## IrTaSi (F4̄3m), under uniaxial strain of -1.5% in the [111] direction
BEEF-vdW results
volume: 17 Å³ per atom
observed: unstrained IrTaSi (Pnma): volume 14.64 Å³/atom (diffraction)

## Rh₂InSi (P4/mmm), at the lattice parameters of MgRh₂Si
DFT-PBEsol results
resistivity at 300 K: 15 μΩ cm

## Au₂ScCdSi₂ (P6̄m2)
DFT-r2SCAN results
remark: without LO-TO splitting
highest zone-center phonon frequency: 334 cm⁻¹

## Nb₂Mg₃O₈ (C2/m)
DFT-r2SCAN results
lattice constant a: 10.48 Å
lattice constant b: 6.077 Å
lattice constant c: 5.173 Å
density: 4.194 g/cm³
mean distance to the nearest neighbour: 1.908 Å
β of the conventional cell: 111.6 °